Simulation summary

We ran MACE-MPA-0 (machine-learned potential) on orthorhombic ordered Ta0.5Nb0.5C in Pmm2, #25 and found that its average volume per atom is 11.7 Å³ per atom.
We ran PBEsol+D3(BJ) on trigonal In6AsSb5 in P3m1, #156 (+2% biaxial strain in the (0001) plane) and found that its average volume per atom is 33.8 Å³ per atom.
When trigonal ordered ZnSe0.5Te0.5 in P3m1, #156 (-0.75% biaxial strain in the (11-20) plane) is calculated with PET-OMat-S (machine-learned potential), the average volume per atom is 26.4 Å³ per atom.
When orthorhombic Ba3HfTi2O9 in Cmmm, #65 (-1% uniaxial strain along [100]) is calculated with DFT-PBE, the average volume per atom is 13.6 Å³ per atom.
When NbSbBr in P-6m2 (-0.5% biaxial strain in the (0001) plane) is calculated with rev-vdW-DF2, the average volume per atom is 23.4 Å³ per atom.
When tetragonal AlGa2N2As in I-4m2, #119 is calculated with MACE-MPA-0 (machine-learned potential) (remark: doubtful: it relaxed to a cell whose proportions differ from the given one's by over 8%), the average volume per atom is 14.3 Å³ per atom.
When rhombohedral Zr2CoAuSn2 in R3m, #160 is calculated with MACE-MPA-0 (machine-learned potential), the average volume per atom is 21.1 Å³ per atom.
We ran PBE+D3 on orthorhombic SiO2 in Fddd, #70 and found that its average volume per atom is 13.8 Å³ per atom. When SiO2 (P3221) is measured, the volume is 12.57 Å³/atom (diffraction).
We ran PET-OMat-S (machine-learned potential) on monoclinic W2NbCN2 in Cm, #8 (Cm order with 56% unlike pairs) and found that its average volume per atom is 11.3 Å³ per atom.
We ran DFT-r2SCAN on Al4PAs2Sb in R3m (-0.5% uniaxial strain along [0001]) and found that its average volume per atom is 23.7 Å³ per atom.
We ran DFT-r2SCAN on SnGeO4 in Cmmm and found that its average volume per atom is 10.7 Å³ per atom.
When Al2InGaO6 in R3 (-1.6% uniaxial strain along [11-20]) is calculated with PET-OMAD-S+D3(BJ) (machine-learned potential), the average volume per atom is 9.5 Å³ per atom.
When trigonal ordered WSe0.5Te1.5 in P-3m1, #164 (P-3m1 order with 20% unlike pairs) is calculated with PET-OMat-S+D3(BJ) (machine-learned potential), the average volume per atom is 23.3 Å³ per atom.
We ran PET-OMat-S (machine-learned potential) on Ti3Pt3Ge2Si in P3m1 (+0.5% biaxial strain in the (0001) plane) and found that its average volume per atom is 17.7 Å³ per atom.
When triclinic ordered HfSnSe0.5S3.5 in P1, #1 (+1.5% biaxial strain in the (001) plane) is calculated with PET-MAD-S 1.6 (machine-learned potential), the average volume per atom is 21.3 Å³ per atom.
We ran DFT-PBEsol on WMo in Cmmm and found that its average volume per atom is 15.5 Å³ per atom.
When CdI2-type MgBr2 in P-3m1 is calculated with DFT (LDA), the average volume per atom is 24.9 Å³ per atom.
We ran SevenNet-0 (machine-learned potential) on tetragonal ordered Sc0.5Ga0.5N in P4/mmm, #123 (at 6 GPa) and found that its average volume per atom is 10.5 Å³ per atom.
We ran PET-OMAD-S (machine-learned potential) on cubic TiTaRuCu in F-43m, #216 (-1.6% biaxial strain in the (001) plane) and found that its average volume per atom is 14.7 Å³ per atom.
When orthorhombic GaAl2P2As in Imm2, #44 is calculated with PET-OMAD-S (machine-learned potential), the average volume per atom is 21.1 Å³ per atom.
When trigonal PbIrPAs in P3m1, #156 (+1% biaxial strain in the (0001) plane) is calculated with DFT-PBEsol, the average volume per atom is 24.1 Å³ per atom.
We ran DFT-PBE on tetragonal Au2CuIn in P4/mmm, #123 and found that its average volume per atom is 17.5 Å³ per atom.
When orthorhombic PbSiCSn in Pmm2, #25 (+2% uniaxial strain along [010]) is calculated with rev-vdW-DF2, the average volume per atom is 23.0 Å³ per atom.
We ran PET-OMat-S (machine-learned potential) on orthorhombic ordered TiSi0.75Ge0.25 in Pmmm, #47 (+1% biaxial strain in the (010) plane) and found that its average volume per atom is 15.1 Å³ per atom.
We ran DFT-PBE on vacancy-ordered double perovskite Cs2PbCl6 (at 1.5 GPa) and found that its average volume per atom is 31.1 Å³ per atom. Measurements on Cs2PbCl6 (Fm-3m) at ambient pressure find a volume of 31.57 Å³/atom (diffraction).
When InGaPSb in P3m1 (-0.5% biaxial strain in the (0001) plane) is calculated with r2SCAN+D3(BJ), the average volume per atom is 26.6 Å³ per atom.
When trigonal ordered Hf1.5Zr0.5NbN3 in P3m1, #156 (-2% biaxial strain in the (0001) plane) is calculated with DFT-PBE, the average volume per atom is 11.2 Å³ per atom.
We ran GFN1-xTB (tight binding) on hexagonal ordered W0.5Mo0.5S2 in P-6m2, #187 (remark: doubtful: it relaxed to a cell whose proportions differ from the given one's by over 8%) and found that its average volume per atom is 17.3 Å³ per atom.
We ran PET-OMat-S (machine-learned potential) on monoclinic TiTaWSi6 in P2, #3 (+1.5% uniaxial strain along [001]) and found that its average volume per atom is 14.3 Å³ per atom.
When BaSrZr2O6 in Amm2 (+4.5% biaxial strain in the (001) plane) is calculated with rigid-ion Morse (force field), the average volume per atom is 15.4 Å³ per atom.
When tetragonal ordered Hf0.75Zr0.25O2 in I-42m, #121 (+3% uniaxial strain along [001]) is calculated with PET-MAD-S 1.6 (machine-learned potential), the average volume per atom is 11.4 Å³ per atom.
We ran DFT-PBEsol on Ag2S in Cmcm (+2.4% biaxial strain in the (100) plane) and found that its average volume per atom is 20.0 Å³ per atom. When unstrained Ag2S (P21/c) is measured, the volume is 17.97 Å³/atom (diffraction).